Simulation summary

Crystal; Space group; Functional; Result; experiment
In2CrBr4; I4/mmm, tetragonal; HSE06; calculated smallest direct gap 1.23 eV; -
BiRuO4; P21/c; r2SCAN; magnetic moment 0.00 Bohr magnetons per atom; -
In4GaBi3; C2/m, monoclinic; r2SCAN+rVV10; ΔHf 0.06 eV per atom; -
K2HfGe2O7; C2/c, monoclinic; r2SCAN shifted to the HSE06 gap; "long-wavelength limit of the optical refractive index n∞ 1.74; ion-clamped dielectric constant 3.02; n(589 nm) 1.76; zero-frequency electronic birefringence Δn(0) 0.049; optical birefringence at 589 nm 0.052; Abbe number 51"; -
W4Cr; I4/m; r2SCAN; interband ε2 averaged over 800–2500 nm 26; -
Sr3Rh2Pd2Sb4; P-3m1, trigonal; r2SCAN+rVV10; "absorptive part of the interband relative permittivity at 0.5 eV 14; absorptive part of the interband relative permittivity at 0.75 eV 29; absorptive part of the interband relative permittivity at 1 eV 25; absorptive part of the interband relative permittivity at 1.25 eV 9.8; absorptive part of the interband relative permittivity at 1.5 eV 6.9; absorptive part of the interband relative permittivity at 2 eV 11"; -
CsRbSnCl6; P312; r2SCAN + SOC; r2SCAN band gap with spin-orbit coupling 3.52 eV; -
Ca2YCu; P4mm, tetragonal; r2SCAN; "plasma frequency ωp 2.94 eV; RMS Fermi velocity 4.00 ×10⁵ m/s; bulk resistivity × electron mean free path 24.9 ×10⁻¹⁶ Ω m²; smallest intraband plasma frequency 2.84 eV; largest principal plasma frequency 3.13 eV; resistivity–mean free path product along the best axis 22.2 ×10⁻¹⁶ Ω m²"; -
Nb3O2Cl5; Pnnm; HSE06; calculated electronic band gap 1.82 eV; -
Tl3Ac2PuSe6; C2/m; r2SCAN+rVV10; effective mass of electrons 13.00 m_e; -
hexagonal antiperovskite LiBa3N; -; r2SCAN+rVV10; "Ba 5p orbital occupancy per atom 6.0; centroid of the occupied Ba 5p PDOS (EF = 0) -14.18 eV; N 2p orbital occupancy per atom 4.7; centroid of the occupied N 2p PDOS (EF = 0) -2.25 eV"; -
C14H13N3O7; P-1, triclinic; r2SCAN + SOC; r2SCAN band gap with spin-orbit coupling 2.24 eV; -
Ba2NiTeO6; Fm-3m, cubic; r2SCAN+U; bulk modulus B 135 GPa; Ba2NiTeO6 (12-layer polytype, R-3m): bulk modulus 102 GPa (powder, synchrotron XRD in diamond anvil cell)
Cu2GaTe3; Cc, monoclinic; r2SCAN+rVV10; ΔHf -0.24 eV per atom; -
K3CeBi2S6; C2/m, monoclinic; r2SCAN+rVV10; "energy above the convex hull 0.0 meV atom⁻¹; cohesive energy Ec 3.91 eV per atom; ρ 4.42 g/cc; SOC-corrected formation energy -1.293 eV per atom"; -
NdCo2B2; I4/mmm, tetragonal; r2SCAN; "shear modulus G 98.9 GPa; elastic modulus 243 GPa; Poisson's coefficient ν 0.23; ρ 7.45 g/cc; inverse volume compressibility 147 GPa; universal anisotropy 0.37"; -